Computed values

Task: estimate the PBE+D3(BJ) result for Hf$_2$S$_5$TeZr (No. 156).
Answer: lattice parameter a 3.640 Å and c 17.75 Å

Task: estimate the DFT (PBE) result for B substituting for Si (site 3 of 3) in SnSiGe2 (P3m1) (1 in 9).
Answer: lattice parameter a 4.126 Å, c 20.48 Å, average distance from the impurity site to the 4 nearest atoms 2.211 Å and ΔV/V (per-atom volumes) -2.688 %

Task: estimate the r2SCAN meta-GGA result for a sheet of Bi2Sb4Se6Te3.
Answer: lattice parameter a 4.160 Å, lattice parameter b 21.66 Å, mean nearest-neighbor separation 2.869 Å, out-of-plane distance between the outermost atoms 7.259 Å and mean bond length at the Bi site for 6-fold coordination 3.051 Å

Task: estimate the DFT (PBEsol) result for BaCu$_2$Se$_2$ (No. 139).
Answer: lattice parameter a 3.992 Å and c 12.93 Å
In experiments on BaCu2Se2 (I4/mmm), a = 4.04, c = 13.185 Å (diffraction).

Q: What does DFT (PBEsol) give for LaMg$_3$ (No. 225)?
A: The lattice parameter a is 7.426 Å, the density ρ is 3.436 g cm⁻³, the mean nearest-neighbor separation is 3.215 Å and the mean bond length at the Mg site for 8-fold coordination is 3.215 Å.
Experimentally, it has a = 7.495 Å (cubic).

Q: What does DFT (PBEsol) give for AlAs$_3$Ga$_2$ (No. 8)?
A: The lattice parameter a is 6.966 Å, the lattice parameter b is 12.07 Å, the c is 6.966 Å, the density ρ is 4.706 g cm⁻³, the mean nearest-neighbor separation is 2.461 Å and the conventional-cell β is 109.5 degrees.

Q: What does r2SCAN meta-GGA give for a N atom occupying a C lattice site (N$_{\mathrm{C}}$) (next to 2 Hf and 4 Ta) in C$_4$HfTa$_3$ (No. 221) (site fraction 1/16)?
A: The lattice parameter a is 4.501 Å, the average distance from the impurity site to the 6 nearest atoms is 2.305 Å and the ΔV/V (per-atom volumes) is -0.176 %.

Task: estimate the DFT (PBE) result for zinc-blende scandium nitride.
Answer: lattice parameter a 4.895 Å

Task: estimate the DFT-LDA result for Cu substituting for Ni (next to 4 Co, 4 Ni and 4 Pt) in Co3Pt2Ni3 (P-4m2) (under +0.8% of biaxial strain in the (001) plane, 8.33% Cu).
Answer: lattice parameter a 3.598 Å, c 7.067 Å, average distance from the impurity site to the 12 nearest atoms 2.552 Å and ΔV/V (per-atom volumes) 0.104 %

Task: estimate the r2SCAN meta-GGA result for a B atom occupying a Si lattice site (B$_{\mathrm{Si}}$) (site 2 of 4) in CSi$_7$ (No. 115) (site fraction 1/28).
Answer: lattice parameter a 3.595 Å, c 10.39 Å, average distance from the impurity site to the 4 nearest atoms 2.021 Å and ΔV/V (per-atom volumes) -3.276 %

Q: What does PBE+D3(BJ) give for a W atom occupying a Mo lattice site (W$_{\mathrm{Mo}}$) in MoS$_4$V (No. 187) (site fraction 1/4)?
A: The lattice parameter a is 3.144 Å, the c is 11.82 Å, the average distance from the impurity site to the 6 nearest atoms is 2.398 Å and the ΔV/V (per-atom volumes) is 0.080 %.

Task: estimate the DFT (PBE) result for ordered Pt$_3$Ge$_{0.5}$Sn$_{0.5}$ (No. 123).
Answer: lattice parameter a 4.019 Å, c 8.007 Å, density ρ 17.48 g cm⁻³, mean nearest-neighbor separation 2.806 Å and mean bond length at the Ge site for 12-fold coordination 2.810 Å

Task: estimate the DFT-LDA result for ordered Ta$_{0.5}$Nb$_{0.5}$C (No. 166).
Answer: lattice parameter a 3.130 Å and c 15.35 Å

Q: What does DFT (PBEsol) give for AlGa$_2$N$_3$ (No. 44)?
A: The lattice parameter a is 3.155 Å, the lattice parameter b is 9.462 Å and the c is 4.455 Å.

Q: What does DFT (PBEsol) give for an Al atom occupying a Si lattice site (Al$_{\mathrm{Si}}$) in Cs$_2$Se$_4$Si (No. 2) (site fraction 1/4)?
A: The lattice parameter a is 7.348 Å, the lattice parameter b is 8.470 Å, the c is 9.646 Å, the average distance from the impurity site to the 4 nearest atoms is 2.392 Å and the ΔV/V (per-atom volumes) is -0.901 %.

Task: estimate the DFT (PBE) result for AgCa (No. 63).
Answer: lattice parameter a 4.099 Å, lattice parameter b 11.39 Å and c 4.679 Å
In experiments on AgCa (Cmcm), a = 4.08, b = 11.48, c = 4.65 Å (diffraction, on the paper's own axes).

Task: estimate the DFT (PBEsol) result for a Ni atom occupying a Co lattice site (Ni$_{\mathrm{Co}}$) in MnP-type cobalt monophosphide (site fraction 1/16).
Answer: lattice parameter a 5.012 Å, lattice parameter b 3.235 Å, c 5.481 Å, average distance from the impurity site to the 10 nearest atoms 2.429 Å and ΔV/V (per-atom volumes) 0.427 %

Q: What does DFT (PBE) give for Si$_2$C (disilicon carbide) (No. 44)?
A: The lattice parameter a is 3.231 Å, the lattice parameter b is 10.14 Å and the c is 4.807 Å.

Task: estimate the DFT (PBEsol) result for YNbO$_4$ (yttrium niobate) (No. 4).
Answer: lattice parameter a 5.163 Å, lattice parameter b 5.178 Å, c 5.336 Å, density ρ 5.780 g cm⁻³, mean nearest-neighbor separation 2.015 Å and conventional-cell β 98.06 degrees
In the lab, YNbO4 (β-fergusonite, C2/c) shows a density of 5.57 g/cm³ (calculated from cell).

Q: What does DFT (PBEsol) give for AgCl$_3$Li$_2$ (No. 71)?
A: The lattice parameter a is 3.672 Å, the lattice parameter b is 5.237 Å and the c is 11.19 Å.

Task: estimate the r2SCAN meta-GGA result for As$_2$B$_5$P$_3$ (No. 160).
Answer: lattice parameter a 3.278 Å and c 40.15 Å

Q: What does DFT (PBEsol) give for Ge7Si (P3m1)?
A: The lattice parameter a is 3.991 Å and the c is 13.06 Å.

Task: estimate the DFT (PBE) result for CdMn$_3$Te$_4$ (No. 164) (remark: not the ground state).
Answer: lattice parameter a 4.239 Å, c 12.71 Å, density ρ 6.614 g cm⁻³, mean nearest-neighbor separation 2.893 Å and shortest interatomic distance 2.849 Å

Task: estimate the DFT (PBEsol) result for ordered Mg$_{0.5}$Zn$_{0.5}$O (No. 115).
Answer: lattice parameter a 3.248 Å and c 4.482 Å